HSE06 predicts that tetragonal Hf₂MnPt₉ in P4/mmm, no. 123 ((001)-layered antiferromagnetic order) has a magnetic moment of 0.00 μB/atom.
mBEEF gives tetragonal Fe₃Pb in P4mm, no. 99 (remark: not the ground state; doubtful: it includes the strain energy of another functional's geometry) an E_f of 0.34 eV per atom.
rMS-RPBEl predicts that tetragonal BaPtSi₃ in I4mm, no. 107 (biaxially strained by -1.5% in the (001) plane) has a DOS near E_F (about ±0.2 eV) of 0.312 states/eV per atom, a ΔE vs. the undeformed cell of 5.468 meV atom⁻¹ and an average in-plane stress (tensile positive) of -3.042 GPa.
HSE06 gives Ca4Mn4P4CN3 in I4mm (remark: doubtful: it includes the strain energy of another functional's geometry) an E_f of -0.49 eV per atom.
r2SCAN+rVV10 gives orthorhombic PbSnSe₂ in Amm2, no. 38 an E_f of -0.55 eV per atom.
PBEsol predicts that orthorhombic RhCo₃Ni₂ in Amm2, no. 38 (biaxially strained by +2.4% in the (001) plane) has an atomic volume of 11.3 Å3/atom.
MACE-MPA-0 (machine-learned potential) gives orthorhombic IrTl₂AsO₈ in Cmmm, no. 65 an atomic volume of 13.1 Å3/atom.
HSEsol gives hexagonal RbKNaAs in P6₃mc, no. 186 (at the lattice parameters of RbKNaSb) a calculated band gap E_g of 0.37 eV.
HSE06+D3 predicts that alpha-CF4 in C2/c (remark: doubtful: the cell may not be fully relaxed) has a theoretical density of 2.179 g cm⁻³.
PET-OMat-S (machine-learned potential) gives tetragonal CsMg₄Bi₃ in P4/mmm, no. 123 a polycrystalline shear modulus in the Voigt-Reuss-Hill approximation of 10.58 GPa, a Hill Young's modulus E_H of 26.84 GPa, a C11 of 41.90 GPa, a C12 of 10.93 GPa, a C13 of 10.71 GPa and a C33 of 28.03 GPa.
r2SCAN+D3(BJ) predicts that trigonal NbWMoS₆ in P3m1, no. 156 (+3% uniaxial strain parallel to [11-20]) has a mean transverse strain ε_trans of -0.691 %.
r2SCAN+D3(BJ) gives monoclinic SiSSe in P2₁/c, no. 14 (-2% uniaxial strain parallel to [001]) a direction-averaged hole mass m_h (harmonic mean) of 1.455 m0, a median energy of optical excitations of 6.841 eV, a ΔE vs. the undeformed cell of 1.549 meV atom⁻¹ and a uniaxial tensile stress (negative in compression) of -0.907 GPa.
r²SCAN gives monoclinic Zr₄Pt₂NiPd in Pm, no. 6 (biaxially strained by +1.6% in the (001) plane) an atomic volume of 18.7 Å3/atom.
HSE06 gives half-Heusler TiPtGe in F-43m, no. 216 (+1.5% axial strain along [110] at fixed cross-section) a calculated band gap E_g of 1.56 eV.
rVV10 predicts that C10H10F6BrN2P in C2/m (remark: doubtful) has an electron effective mass of 3.31 m0.
r2SCAN+D3(BJ) gives triclinic C₁₀H₈Cl₂CuI₂N₂ in P-1, no. 2 (+0.5% uniaxial strain parallel to [100]) a direction-averaged hole mass m_h (harmonic mean) of 1.917 m0, a maximum atom-resolved spin moment of 0.595 Bohr magnetons, a ΔE vs. the undeformed cell of 0.112 meV atom⁻¹ and a uniaxial tensile stress (negative in compression) of 0.088 GPa.
PBE0@PBE gives InGa2AlAs4 in Pm (+1.5% uniaxial strain along [100], other dimensions held) a calculated band gap E_g of 1.46 eV.
HSE06 gives MgSn3C4N8 in R-3m an E_f of 0.11 eV per atom.
PBEsol predicts that rhombohedral Sc₆TaO₁₂ in R-3, no. 148 has a calculated band gap E_g of 0.00 eV.
AM05 gives NiCu2 in Cmmm (remark: doubtful: it includes the strain energy of another functional's geometry) an E_f of 0.04 eV per atom.
PBEsol predicts that trigonal WTiSiC₃ in P3m1, no. 156 has a lowest zone-center optical phonon frequency (negative if imaginary) of 69.72 cm⁻¹.
SevenNet-l3i5 (machine-learned potential) gives monoclinic YTaO₄ (yttrium orthotantalate) in P2₁, no. 4 an E_f of -3.17 eV per atom. Experimentally, YTaO4 (M' monoclinic, P2/c) has a formation enthalpy of -2067 kJ/mol (powder, 298 K, oxide melt solution calorimetry with literature oxide enthalpies).
r²SCAN predicts that trigonal VPt₃Se₄Te₄ in P3m1, no. 156 (ferromagnetic) has a DOS near E_F (about ±0.4 eV) of 0.398 states/eV per atom, a spin polarization near E_F of 40.90 % and a maximum atom-resolved spin moment of 1.869 Bohr magnetons.
PBEsol gives orthorhombic AgNaMnTe₂ in F222, no. 22 a magnetic moment of 0.00 μB/atom.